Simulation summary

[r²SCAN] ZrGd2O5 (Pnma): volume = 14.8 Å^3/atom
[the Bethe-Salpeter equation (on r²SCAN's bands)] TiHf2O6 (Pbcn), gap: G0W0: lowest singlet exciton binding energy from the Bethe–Salpeter equation = 1.009 eV, E(first bright exciton) − E(S_1) = 207 meV, energy of the first non-dark singlet exciton relative to the lowest singlet = 97 meV, total oscillator strength of the lowest bright exciton = 0.64 per nm³, oscillator strength f of the lowest-energy bright exciton, maximized over light polarization = 1.9 per nm³, singlet–triplet exchange splitting of the lowest exciton = 67.8 meV
[Boltzmann equation in PET-MAD, on a structure that the potential relaxed and DFT didn't] CdO (F-43m), temperature: 300: proportion of lattice thermal conductivity due to interband phonon tunnelling at room temperature (Boltzmann transport, machine-learned interatomic potential) = 1.82 %, fractional four-phonon scattering rate Γ_4/Γ_tot of heat-carrying phonons at room temperature from the Boltzmann transport equation (BTE) using an ML interatomic potential = 18.1 %, MFP below which phonons contribute 50% of κ_lat at room temperature (ML potential, BTE) = 30.2 nm, lattice thermal conductivity along the a axis at room temperature from the Boltzmann transport equation with a machine learning interatomic potential = 14.69 W m-1 K-1, MLIP-BTE κ_l ∥ b at room temperature = 14.69 W m-1 K-1, lattice thermal conductivity along [001] at room temperature obtained by solving the BTE with MLIP force constants = 14.69 W m-1 K-1
[r²SCAN] SnLi2S3 (C2/c): volume = 18.2 Å^3/atom [experiment: volume 18.06 Å³/atom (296 K, diffraction)]
[Boltzmann equation in r²SCAN, with C's mass set to 3] Y2CTe (R-3m), temperature: 300, mass of: C, mass: 3.0 (remark: without scattering by electrons; metallic, and in good metals electrons carry most of the heat; the lattice part leaves out scattering by electrons, so may be too high): b-axis lattice thermal conductivity at room temperature (BTE, r2SCAN) with the atomic mass of one element changed = 7.40 W m-1 K-1, c-axis lattice thermal conductivity at room temperature from the Boltzmann transport equation in r2SCAN with the atomic mass of one element altered = 9.35 W m-1 K-1
[r²SCAN] KGe (I41/acd): mass density = 2.97 g/cm³, E_hull (compound itself excluded from the hull) = 10 meV/atom, atomisation energy per atom = 2.64 eV/atom [experiment: KGe (cubic, P-43n): density 2.78 g/cm³]
[PBE0, of the electrons alone, at long wavelengths] ilmenite-type SnMgO3: Δn = 0.084, index of refraction (n) = 1.850
[r²SCAN] FeAs2S4 (Pnma): mass density = 3.79 g/cm³, E_hull (compound itself excluded from the hull) = 89 meV/atom, atomisation energy per atom = 3.40 eV/atom